DFT results

When zirconium vanadium fluoride (ZrVF6) [Fm-3m, no. 225] is calculated with r2SCAN+U, the band-gap shift per unit pressure is -47.7 meV/GPa, the calculated volumetric deformation potential of the energy gap is 3.90 eV, the calculated slope of the minimum direct gap vs. ln(V/V0) is 3.51 eV, the normalized volume derivative of the magnetic moment, (V/M)(dM/dV) is 0.10 and the B is 81.8 GPa. We ran r2SCAN+rVV10 on BSe [R-3m] and found that its band-gap shift per unit pressure is -180 meV/GPa, its calculated volumetric deformation potential of the energy gap is 5.48 eV, its calculated slope of the minimum direct gap vs. ln(V/V0) is 2.06 eV and its B is 30.5 GPa. When Aurivillius-phase SBT [Cmc21, no. 36] is calculated with DFT (r2SCAN), the band-gap shift per unit pressure is 0.4 meV/GPa, the calculated volumetric deformation potential of the energy gap is -0.03 eV and the B is 83.2 GPa. We ran DFT (r2SCAN) on CuRhGeS4 [Imma] and found that its band-gap shift per unit pressure is 6.9 meV/GPa, its calculated volumetric deformation potential of the energy gap is -0.73 eV, its calculated slope of the minimum direct gap vs. ln(V/V0) is -0.99 eV and its B is 106 GPa. We ran DFT (r2SCAN) on Cu2CdGeSeS3 [Cm] and found that its band-gap shift per unit pressure is 54.1 meV/GPa, its calculated volumetric deformation potential of the energy gap is -3.99 eV, its calculated slope of the minimum direct gap vs. ln(V/V0) is -3.99 eV and its B is 73.6 GPa. When C18H10Cl2N2O2 [P-1, no. 2] is calculated with r2SCAN+rVV10, the band-gap shift per unit pressure is -48.5 meV/GPa, the calculated volumetric deformation potential of the energy gap is 0.77 eV, the calculated slope of the minimum direct gap vs. ln(V/V0) is 0.93 eV and the B is 15.8 GPa. When KYP2O7 (potassium yttrium pyrophosphate) [P21/c, no. 14] is calculated with DFT (r2SCAN), the band-gap shift per unit pressure is 79.4 meV/GPa, the calculated volumetric deformation potential of the energy gap is -2.62 eV and the B is 33.0 GPa. When C5H11Cl2O3V [P-1] is calculated with r2SCAN+rVV10, the band-gap shift per unit pressure is -4.7 meV/GPa, the calculated volumetric deformation potential of the energy gap is 0.06 eV, the calculated slope of the minimum direct gap vs. ln(V/V0) is 0.09 eV and the B is 13.6 GPa. We ran DFT (r2SCAN) on Bi3ScO6 [P21/c] and found that its band-gap shift per unit pressure is 5.7 meV/GPa, its calculated volumetric deformation potential of the energy gap is -0.73 eV, its calculated slope of the minimum direct gap vs. ln(V/V0) is 0.14 eV and its B is 127 GPa. When As1 B1 Ca3 O3 [P63/mmc, no. 194] is calculated with DFT (r2SCAN), the band-gap shift per unit pressure is 74.2 meV/GPa, the calculated volumetric deformation potential of the energy gap is -5.05 eV, the calculated slope of the minimum direct gap vs. ln(V/V0) is -5.05 eV and the B is 68.0 GPa. When Cr2O3 [R-3c] is calculated with r2SCAN+U, the band-gap shift per unit pressure is 6.6 meV/GPa, the calculated volumetric deformation potential of the energy gap is -1.53 eV, the calculated slope of the minimum direct gap vs. ln(V/V0) is -1.70 eV, the normalized volume derivative of the magnetic moment, (V/M)(dM/dV) is 0.29 and the B is 233 GPa. In experiments on it, the bulk modulus is 232.5 GPa. We ran r2SCAN+U on Mo2 O13 P3 [Cc, no. 9] and found that its band-gap shift per unit pressure is -24.6 meV/GPa, its calculated volumetric deformation potential of the energy gap is 0.49 eV, its calculated slope of the minimum direct gap vs. ln(V/V0) is 0.58 eV, its normalized volume derivative of the magnetic moment, (V/M)(dM/dV) is 0.18 and its B is 19.8 GPa. When ZnV2O6 (zinc metavanadate) [P-31m, no. 162] is calculated with DFT (r2SCAN), the band-gap shift per unit pressure is -5.2 meV/GPa, the calculated volumetric deformation potential of the energy gap is 0.81 eV, the calculated slope of the minimum direct gap vs. ln(V/V0) is 1.62 eV and the B is 156 GPa. In experiments on ZnV2O6 (monoclinic ambient phase, C2/m), the bulk modulus is 129 GPa (300 K, high-pressure synchrotron powder XRD). We ran r2SCAN+rVV10 on Y2Te3 (yttrium sesquitelluride) [C2/m, no. 12] and found that its band-gap shift per unit pressure is -112 meV/GPa, its calculated volumetric deformation potential of the energy gap is 4.11 eV and its B is 36.7 GPa. We ran DFT (r2SCAN) on sillenite bismuth silicon oxide and found that its band-gap shift per unit pressure is 23.7 meV/GPa, its calculated volumetric deformation potential of the energy gap is -1.27 eV, its calculated slope of the minimum direct gap vs. ln(V/V0) is -1.53 eV and its B is 53.7 GPa. In experiments on it, the bulk modulus is 63 GPa (powder, synchrotron X-ray diffraction under pressure). When As2 O4 Sn1 [P21/c, no. 14] is calculated with DFT (r2SCAN), the band-gap shift per unit pressure is -172 meV/GPa, the calculated volumetric deformation potential of the energy gap is 2.87 eV, the calculated slope of the minimum direct gap vs. ln(V/V0) is 2.52 eV and the B is 16.6 GPa. We ran DFT (r2SCAN) on half-Heusler DyNiSb (remark: 4f levels left out) and found that its band-gap shift per unit pressure is 6.0 meV/GPa, its calculated volumetric deformation potential of the energy gap is -0.60 eV, its calculated slope of the minimum direct gap vs. ln(V/V0) is -1.74 eV and its B is 101 GPa. We ran DFT (r2SCAN) on As1 Au1 Ge1 [C2, no. 5] and found that its band-gap shift per unit pressure is 27.5 meV/GPa, its calculated volumetric deformation potential of the energy gap is -1.71 eV, its calculated slope of the minimum direct gap vs. ln(V/V0) is -2.82 eV and its B is 62.1 GPa. We ran DFT (r2SCAN) on elpasolite Rb2NaYF6 [Fm-3m] and found that its band-gap shift per unit pressure is 125 meV/GPa, its calculated volumetric deformation potential of the energy gap is -5.10 eV, its calculated slope of the minimum direct gap vs. ln(V/V0) is -5.10 eV and its B is 40.9 GPa. When ZnC4N6 [Pnma] is calculated with r2SCAN+rVV10, the band-gap shift per unit pressure is -97.3 meV/GPa, the calculated volumetric deformation potential of the energy gap is 1.47 eV, the calculated slope of the minimum direct gap vs. ln(V/V0) is 2.00 eV and the B is 15.1 GPa. When palladium gold fluoride (Pd2AuF6) [C2/m, no. 12] is calculated with r2SCAN+rVV10, the band-gap shift per unit pressure is -35.0 meV/GPa, the calculated volumetric deformation potential of the energy gap is 1.04 eV, the calculated slope of the minimum direct gap vs. ln(V/V0) is 0.46 eV, the normalized volume derivative of the magnetic moment, (V/M)(dM/dV) is 0.26 and the B is 29.6 GPa. We ran r2SCAN+rVV10 on C7H5CuN4S [P21/c] and found that its band-gap shift per unit pressure is -29.5 meV/GPa, its calculated volumetric deformation potential of the energy gap is 0.48 eV, its calculated slope of the minimum direct gap vs. ln(V/V0) is 0.45 eV and its B is 16.2 GPa. When Cs2SnF6 (cesium hexafluorostannate) [P-3m1, no. 164] is calculated with DFT (r2SCAN), the band-gap shift per unit pressure is 89.9 meV/GPa, the calculated volumetric deformation potential of the energy gap is -2.21 eV, the calculated slope of the minimum direct gap vs. ln(V/V0) is -2.27 eV and the B is 24.6 GPa. When TmVO4 [I41/a] is calculated with DFT (r2SCAN) (remark: 4f levels left out), the band-gap shift per unit pressure is 4.0 meV/GPa, the calculated volumetric deformation potential of the energy gap is -0.67 eV, the calculated slope of the minimum direct gap vs. ln(V/V0) is -0.67 eV and the B is 167 GPa. When Ba3Mn2IrO9 [R-3m] is calculated with r2SCAN+U, the band-gap shift per unit pressure is -5.3 meV/GPa, the calculated volumetric deformation potential of the energy gap is 0.58 eV, the calculated slope of the minimum direct gap vs. ln(V/V0) is 0.59 eV, the normalized volume derivative of the magnetic moment, (V/M)(dM/dV) is 0.47 and the B is 109 GPa. We ran DFT (r2SCAN) on PdSe2 (palladium diselenide) [C2/c, no. 15] and found that its band-gap shift per unit pressure is -31.2 meV/GPa, its calculated volumetric deformation potential of the energy gap is 1.53 eV, its calculated slope of the minimum direct gap vs. ln(V/V0) is 4.79 eV and its B is 49.0 GPa. When potassium niobium chloride (K2Nb3Cl9) [C2/m, no. 12] is calculated with r2SCAN+rVV10, the band-gap shift per unit pressure is -29.5 meV/GPa, the calculated volumetric deformation potential of the energy gap is 0.56 eV, the calculated slope of the minimum direct gap vs. ln(V/V0) is 0.37 eV and the B is 19.1 GPa. We ran DFT (r2SCAN) on gadolinium aluminum oxide (GdAl22O34) [P-1, no. 2] and found that its band-gap shift per unit pressure is 14.5 meV/GPa, its calculated volumetric deformation potential of the energy gap is -2.35 eV, its normalized volume derivative of the magnetic moment, (V/M)(dM/dV) is 0.03 and its B is 162 GPa. When sodium arsenide (NaAs) [P21/c, no. 14] is calculated with DFT (r2SCAN), the band-gap shift per unit pressure is 49.6 meV/GPa, the calculated volumetric deformation potential of the energy gap is -1.41 eV, the calculated slope of the minimum direct gap vs. ln(V/V0) is -1.63 eV and the B is 28.4 GPa. We ran r2SCAN+U on B5 Gd1 Ni1 O10 [P21/c, no. 14] and found that its band-gap shift per unit pressure is 13.2 meV/GPa, its calculated volumetric deformation potential of the energy gap is -2.17 eV, its calculated slope of the minimum direct gap vs. ln(V/V0) is -3.47 eV, its normalized volume derivative of the magnetic moment, (V/M)(dM/dV) is 0.01 and its B is 164 GPa. We ran r2SCAN+rVV10 on P2Se3 (diphosphorus triselenide) [P21/c, no. 14] and found that its band-gap shift per unit pressure is -201 meV/GPa, its calculated volumetric deformation potential of the energy gap is 2.85 eV, its calculated slope of the minimum direct gap vs. ln(V/V0) is 1.28 eV and its B is 14.2 GPa. When indium tungsten oxide (InWO4) [P21/c, no. 14] is calculated with r2SCAN+U, the band-gap shift per unit pressure is 5.9 meV/GPa, the calculated volumetric deformation potential of the energy gap is -1.21 eV, the calculated slope of the minimum direct gap vs. ln(V/V0) is -2.37 eV, the normalized volume derivative of the magnetic moment, (V/M)(dM/dV) is 0.32 and the B is 205 GPa.